PBEsol predicts that kesterite-type Cu2ZnSnSe4 (+1% biaxial strain in (100), no Poisson relaxation) (remark: without LO-TO splitting) has a highest Γ-point phonon frequency of 215 cm^-1. When unstrained Cu2ZnSnSe4 (I-4) is measured, the highest zone-centre phonon is 236 cm⁻¹ (powder, Raman). PET-MAD-S 1.6 (machine-learned potential) predicts that Mo2RuIr5Al4 [I4/mmm] (-0.8% uniaxial strain along [100]) (remark: without LO-TO splitting) has a highest Γ-point phonon frequency of 397 cm^-1. r²SCAN+D4 gives Cs2Ba2AsSb [P4mm] (pressure: 1 GPa) (remark: without LO-TO splitting) a highest Γ-point phonon frequency of 127 cm^-1. HSE06 gives InGa3P2As2 [R3m] (shear strain of +1.12% between the [0001] and [1-100] directions) (remark: without LO-TO splitting) a highest Γ-point phonon frequency of 368 cm^-1. r2SCAN predicts that Nb7Au [P4/mmm] (remark: without LO-TO splitting) has a highest Γ-point phonon frequency of 242 cm^-1. MACE-MPA-0+D3(BJ) (machine-learned potential) gives TlGaSSe [R3m] (remark: without LO-TO splitting) a highest Γ-point phonon frequency of 291 cm^-1. r2SCAN predicts that In4AlGaN6 [Pm] (+2% strain along the [100] axis, no transverse cell relaxation) (remark: without LO-TO splitting) has a highest Γ-point phonon frequency of 667 cm^-1. PBEsol gives HfPd5 [Cmmm] (in the unit cell of VPd5) (remark: without LO-TO splitting) a highest Γ-point phonon frequency of 243 cm^-1. PBEsol gives InAl3Bi4 [P3m1] (on the lattice of InAl3Sb4) (remark: without LO-TO splitting) a highest Γ-point phonon frequency of 316 cm^-1. PBEsol predicts that Na2BiInS4 [P2/m] (in the unit cell of Na2BiInSe4) (remark: without LO-TO splitting) has a highest Γ-point phonon frequency of 243 cm^-1. PET-OMAD-S (machine-learned potential) gives BaSrAsBr [R3m] (remark: without LO-TO splitting) a highest Γ-point phonon frequency of 161 cm^-1. PET-MAD-S 1.6 (machine-learned potential) gives NbWRhAl [P4mm] (remark: without LO-TO splitting) a highest Γ-point phonon frequency of 316 cm^-1.